Formula	Symmetry	Case	Theory	Remark	Result	lab value
TaWMo2	No. 35	-	PBEsol	without LO-TO splitting	highest zone-center phonon 253 cm⁻¹	-
LiLaCdP2	No. 47	-	PBEsol	without LO-TO splitting	highest zone-center phonon 376 cm⁻¹	-
ordered Si1.5Ge0.5C	No. 156	at 4 GPa	LDA	-	volume 12.4 Å³ per atom	-
NbBGe2	No. 160	-	LDA	doubtful: it includes the strain energy of another functional's geometry	formation energy 0.14 eV per atom	-
ordered Cd0.5Hg0.5Br2	No. 12	constrained to the CdHgCl4 lattice	PBE+D3(BJ)	-	lowest optical phonon at the zone centre (negative if imaginary) 36.99 cm⁻¹; mean electronic relative permittivity 5.336; long-wavelength refractive index (mean over directions) 2.310	-
NaSb	No. 123	-	PBE	-	volume 26.4 Å³ per atom	NaSb (P21/c): volume 29.80 Å³/atom (diffraction)
Rb6BiAs	P4/mmm	at 4.5 GPa	PBE+D3(BJ)	-	volume 32.6 Å³ per atom	-
ordered In0.75Ga0.25Sb0.25P0.75	No. 160	-1.5% biaxial strain in (0001), no Poisson relaxation	HSE06	-	theoretical band gap 0.88 eV	-
ordered In0.25Ga0.25Al0.5P	No. 160	-3% (0001) biaxial strain	HSE06	-	theoretical smallest direct gap 2.368 eV	-
FeCo2Si	Fm-3m	-1% biaxial strain in the (001) plane	PBEsol	-	density of states within about 0.2 eV of the Fermi level 0.890 states/eV per atom; mean Fermi velocity 2.619 10⁵ m/s; spin polarisation near the Fermi level -57.74 %; largest spin moment on one atom 2.662 μB; energy relative to the unstrained cell 1.031 meV/atom; mean in-plane stress, positive in tension -1.047 GPa	unstrained FeCo2Si (L2_1 full Heusler, Fm-3m): ordered moment 2.6 μB (for Fe, 300 K, XMCD at L2)
ordered In0.75Al0.25Sb	No. 160	+4.5% biaxial strain in (0001), no Poisson relaxation	PBEsol	-	mean distance to the nearest neighbour 2.825 Å; shortest distance from Sb to its first shell of neighbours 2.706 Å; longest distance from Sb to its first shell of neighbours 2.896 Å	-
YSc2GaN4	No. 160	-	PET-MAD-S 1.6+D3(BJ) (machine-learned potential)	-	formation energy -1.68 eV per atom	-
Nd2ZnVO6	No. 123	-	HSE06	-	magnetic moment 0.70 μB per atom	-
ordered Sc0.5Al0.5BN2	No. 156	constrained to the GaAlB2N4 lattice	HSEsol	-	theoretical band gap 3.03 eV	-
V2Si	No. 194	-	LDA	doubtful: it includes the strain energy of another functional's geometry	formation energy -0.40 eV per atom	-
In3P2Sb	No. 119	-	PBE0	-	theoretical smallest direct gap 1.185 eV	-
cubic PbHfO3	-	-	PBEsol	-	lattice constant a 4.107 Å; density 10.39 g/cm³; mean distance to the nearest neighbour 2.224 Å; shortest distance from Pb to another atom 2.904 Å	-
CaAsO3	No. 225	-	PBEsol	-	volume 11.7 Å³ per atom	-
SrGe2V2O8	No. 165	-	PBE+U	-	lattice constant a 5.530 Å; lattice constant c 16.12 Å	-
Fe2CoNi	No. 10	-	LDA	-	magnetic moment 1.93 μB per atom	-
Zr3Ga2	P4/mbm	on the lattice of Nb3Ga2	PBE	-	density of states within about 0.2 eV of the Fermi level 0.938 states/eV per atom	-
TiNi2Al	No. 225	-	r2SCAN	doubtful: it includes the strain energy of another functional's geometry	formation energy -0.63 eV per atom	-
TaZn2	No. 227	uniaxial strain ε = -1% along [111]	PBEsol	-	density of states at the Fermi level 0.363 states/eV per atom; energy relative to the unstrained cell 1.187 meV/atom; uniaxial stress, positive in tension -2.657 GPa	-
Be3Cd4SeTe6	No. 8	-	PET-MAD-S 1.6 (machine-learned potential)	-	formation energy -0.54 eV per atom	-